DFT results

stillwellite-type CaBPO5 / r2SCAN / mean atomic volume: 11 Å³ per atom; vs observed: volume 10.65 Å³/atom (diffraction)
LiBa4Bi3O12 (space group Im-3m), +1% uniaxial strain along [111] / MACE-MPA-0 (machine-learned potential) / mean atomic volume: 16 Å³ per atom
ordered Sn0.5Ge0.5C5 (space group P3m1) / GFN1-xTB (tight binding) / mean atomic volume: 9 Å³ per atom
Co3 Cu1 Ta1 W1 (space group R3m) / PBEsol / mean atomic volume: 12 Å³ per atom
Al1 As1 Cd1 Te1 (space group R3m) / HSE12 / mean atomic volume: 28 Å³ per atom
AlB2 (space group P6/mmm) / MACE-MPA-0 (machine-learned potential) / mean atomic volume: 8 Å³ per atom
Ba3SeO6 (space group R-3) / SevenNet-l3i5 (machine-learned potential) / mean atomic volume: 17 Å³ per atom
Cd1 Ni4 Y1 (space group F-43m), +1% biaxial strain in the (001) plane / r2SCAN / mean atomic volume: 14 Å³ per atom
Al4 Co1 Cu2 (space group P4/mmm) / rev-vdW-DF2 / mean atomic volume: 14 Å³ per atom
Cl5 Ga1 Na4 (space group C2/m), +1% biaxial strain in the (001) plane / PBEsol / mean atomic volume: 23 Å³ per atom
Cd4 La3 Lu1 Pd8 (space group R-3m) / PET-OMat-S (machine-learned potential) / mean atomic volume: 22 Å³ per atom
Ag8 Ta1 (space group I4/mmm), +1.6% biaxial strain in the (001) plane / PET-OMat-S (machine-learned potential) / mean atomic volume: 18 Å³ per atom
C24H12 (space group P21/c) / rVV10 / mean atomic volume: 9 Å³ per atom; vs observed: volume 9.92 Å³/atom (diffraction)
GaMnRh2 (space group P4/mmm) / PET-OMat-S (machine-learned potential) / mean atomic volume: 14 Å³ per atom
Fe3 Mn1 Ni3 Pt1 (space group Imm2), -1% biaxial strain in the (001) plane / r2SCAN / mean atomic volume: 12 Å³ per atom
C2N4O4S3 (space group C2/c), at 1.5 GPa / r²SCAN+D3(BJ) / mean atomic volume: 14 Å³ per atom; vs observed: C2N4O4S3 (C2/c) at ambient pressure: volume 15.61 Å³/atom (293 K, diffraction)